First-principles data

| formula | space group | system | functional | remark | result | expt. |
|---|---|---|---|---|---|---|
| Lu₂Cl₃I₃ | P6̄ | - | r²SCAN | - | V/N 35.9 Å^3/atom | - |
| Zr2P2O | C2/m | -3% biaxial strain in the (100) plane | HSE | - | V/N 18.0 Å^3/atom | - |
| BaCaCu₂Zn₂ | P3̄m1 | - | LDA | - | V/N 21.2 Å^3/atom | - |
| ZnBi2ZrO6 | R3 | - | TM | - | V/N 13.6 Å^3/atom | - |
| CuYGeS₄ | I4̄ | - | GGA-PBEsol | - | V/N 20.3 Å^3/atom | - |
| PtS6F2 | C2/m | on the lattice of NiS6F2 | HSE | - | computed min. direct gap 2.764 eV | - |
| Pb₄Zn₂SnTe₇ | R3m | - | GGA-PBEsol | - | mean density of states in a window of roughly ±0.4 eV centred on EF 0.172 states/eV per atom | - |
| ScHOSe | P2₁/m | - | MACE-MPA-0+D3(BJ) (machine-learned potential) | - | softest optical mode frequency at q = 0 (negative if unstable) 98.49 cm^-1 | - |
| ZnAu₂Sn | Pm | - | SevenNet-l3i5 (machine-learned potential) | doubtful: it relaxed to a cell whose proportions differ from the given one's by over 8% | polycrystalline shear modulus in the Voigt-Reuss-Hill approximation 8.96 GPa; Young's modulus (Voigt–Reuss–Hill average) 25.84 GPa; Poisson's ratio from the Hill-averaged bulk and shear moduli 0.441; polycrystalline longitudinal sound velocity 2.708 km/s; polycrystalline transverse sound velocity 0.880 km/s; Debye temperature (elastic) 108.6 K | - |
| HfTiW | Imma | - | r²SCAN | doubtful | bulk resistivity at room temperature 106.2 micro-ohm cm | - |
| CoCuAl₂ | P4/mmm | - | HSE | - | mean density of states in a window of roughly ±0.2 eV centred on EF 0.299 states/eV per atom; average vF 7.616 10⁵ m/s | - |
| Zr3Pd4As4 | I-42m | - | GW (G0W0@r²SCAN) | - | computed bandgap 0.88 eV | - |
| Cd₂SnSeS₃ | Cm | - | r²SCAN | - | mean electronic dielectric constant ε∞ 5.458; static refractive index n(0) averaged over directions 2.336 | - |
| InSbO₃ | R3m | - | PET-OMat-S (machine-learned potential) | - | bulk elastic modulus 69 GPa | - |
| NaGaSnO4 | I-4 | - | PET-OMAD-S (machine-learned potential) | without LO-TO splitting | highest-frequency Γ mode without LO–TO splitting 738 cm^-1 | - |
| GaAlN₂ | C2/m | - | GGA-PBEsol | - | V/N 10.5 Å^3/atom | - |
| In2PbI5Cl | P1 | - | GGA-PBEsol | - | average electron effective mass 1.24 m0 | - |
| Mg₃Ir₂RhSi₃ | P6̄2m | - | GGA-PBEsol | - | softest optical mode frequency at q = 0 (negative if unstable) 100.3 cm^-1; e-ph resistivity at 300 K (I ∥ ab) 28.97 micro-ohm cm; e-ph resistivity at 300 K (I ∥ c) 52.98 micro-ohm cm; e-ph coupling constant 1.536; electron mean free path (EMFP) at 300 K 6.501 nm | - |
| CdBe2S2Se | Imm2 | +1.6% uniaxial strain along [100] | GGA-PBEsol | - | strain energy 1.468 meV atom⁻¹; uniaxial tensile stress (negative in compression) 1.625 GPa | - |
| rutile tin dioxide | - | -1% (100) biaxial strain | SevenNet-l3i5 (machine-learned potential) | - | V/N 12.5 Å^3/atom | unstrained SnO2 (P42/mnm): volume 11.92 Å³/atom (diffraction) |
| Ag₂In₂TeSe₃ | C2 | - | r²SCAN | - | direction-averaged hole mass mh (harmonic mean) 0.157 m0; highest Gamma-point phonon wavenumber of the calculated cell 202.7 cm^-1; enthalpy of mixing ΔH_mix from the I4̄2d end members AgInTe₂ and AgInSe₂ 6.780 meV atom⁻¹ | - |
| Be₂ZnCdTe₄ | Pm | - | GGA-PBEsol | doubtful | direction-averaged hole mass mh (harmonic mean) 0.304 m0 | - |
| Fr₆S₂IBr | P6̄m2 | - | HSE12 | - | computed min. direct gap 2.591 eV | - |
| cubic antiperovskite Sr3SiO | Pm-3m | - | LDA | - | polycrystalline shear modulus in the Voigt-Reuss-Hill approximation 43.74 GPa; Young's modulus (Voigt–Reuss–Hill average) 104.9 GPa; elastic stiffness constant C11 123.4 GPa; elastic stiffness constant C12 25.51 GPa; elastic stiffness constant C44 40.57 GPa; Poisson's ratio from the Hill-averaged bulk and shear moduli 0.199 | - |
| r-boron nitride | R3m | pressure: 4.5 GPa | rev-vdW-DF2 | doubtful | lattice thermal conductivity κL along c at 300 K 28.95 W/(m K) | BN (hexagonal (α-BN), P63/mmc) at ambient pressure: thermal conductivity 2.9 W/(m K) (along c) |
| Fr₂AsOClF₄ | I4mm | - | r²SCAN+D3(BJ) | - | mean electronic dielectric constant ε∞ 2.293; static refractive index n(0) averaged over directions 1.514; extraordinary minus ordinary refractive index 0.021 | - |
| InAl₃As₄ | P4̄3m | +1.6% [001] uniaxial strain, lateral dimensions fixed | LDA | - | computed min. direct gap 1.010 eV | - |
| Ti₄CuInC₂ | P6̄m2 | - | LDA | - | mean density of states in a window of roughly ±0.2 eV centred on EF 0.778 states/eV per atom | - |
| RbKTl2Cu4Te4 | C2/m | - | GGA-PBEsol | doubtful | average electron effective mass 0.37 m0 | - |
| Ga₂BiSbS₄ | P2 | - | r²SCAN | - | computed bandgap 0.00 eV | - |
| Pt₈Ag | I4/mmm | - | PET-OMat-S (machine-learned potential) | - | ΔHf 0.02 eV atom⁻¹ | - |
| PbSnS₂ | R3̄m | - | TM | - | V/N 25.0 Å^3/atom | - |